Computed values

Compound, Symmetry, Case, Functional, Remark, Cell volume per atom [A^3/atom], expt.
In2Ga4AlP7, "R3m, #160", -, GGA-PBEsol, -, 21.6, -
rocksalt indium nitride, -, "(001) biaxial strain, ε = -0.8%", SevenNet-l3i5 (machine-learned potential), -, 12.9, unstrained InN (P63mc): volume = 15.39 Å³/atom (diffraction)
TaPt5, "C2/m, #12", -, HSE, -, 15.4, -
C6H8N2O4, "P2_1/c, #14", -, r2SCAN+D3(BJ), -, 9.7, "volume = 10.07 Å³/atom (296 K, diffraction)"
ZnIn2CdF6, "P4/mmm, #123", 3 GPa, HSE, -, 15.5, -
C13H6F3I2N, "P2_12_12_1, #19", 6 GPa, r2SCAN+D3(BJ), doubtful: the cell isn't fully relaxed, 10.7, "C13H6F3I2N (P212121) at ambient pressure: volume = 13.91 Å³/atom (120 K, diffraction)"
Cd2OSe, "I-42d, #122", -, HSE, -, 21.8, -
USn3, "Pm-3m, #221", -, r²SCAN, not the ground state; doubtful, 25.6, volume = 24.75 Å³/atom (diffraction)